First-principles data

compound & symmetry & case & functional & remark & result & observed \\
\hline
CsF & F-43m & - & PBEsol & - & bulk modulus B_0 17 GPa & CsF (NaCl structure, Fm-3m): bulk modulus = 23.5 GPa (298 K, adiabatic) \\
tetragonal In4SbBi3 & P4mm, tetragonal & - & PBE & - & atomic volume 30.7 Å3/atom & - \\
trigonal Mg3Cd3SeTe5 & P3m1, trigonal & +3% shear strain between [11-20] and [1-100] & HSE06@PBE & - & calculated minimum vertical band gap 1.774 eV & - \\
orthorhombic Sr3ZrSn2O9 & Pmm2, orthorhombic & - & vdW-DF-cx & doubtful & calculated minimum vertical band gap 1.788 eV & - \\
bcc Fe & Im-3m & +2% biaxial strain in the (001) plane & LDA & - & net spin moment 2.08 μB/atom & unstrained Fe (Im-3m): saturation moment per atom = 2.22 μB (magnetization) \\
tetragonal CaSc2Ge2 & P4mm, tetragonal & - & HSE06 & - & calculated electronic band gap 0.75 eV & - \\
orthorhombic Al5P2As2Sb & Imm2, orthorhombic & - & PET-MAD-S 1.6 (machine-learned potential) & - & atomic volume 23.1 Å3/atom & - \\
rhombohedral Cd2AsCl & R-3m, rhombohedral & - & PBEsol+D3 & - & DOS near E_F (about ±0.2 eV) 0.212 states/eV per atom; average v_F 5.752 10⁵ m/s & - \\
Ga2B2N3As & P-6m2 & - & r²SCAN & doubtful: it includes the strain energy of another functional's geometry & formation energy per atom 0.21 eV/atom & - \\
rhombohedral RuCo2PdSi8 & R3m, rhombohedral & - & PBE & - & calculated electronic band gap 0.00 eV & - \\
L12 Ni3Fe & Pm-3m, cubic & - & PBEsol & - & atomic volume 10.6 Å3/atom & volume = 11.14 Å³/atom (diffraction) \\
monoclinic Ga5AlAs6 & Cm, monoclinic & - & SevenNet-0 (machine-learned potential) & - & Voigt–Reuss–Hill shear modulus 27.53 GPa; E_Hill 71.60 GPa & - \\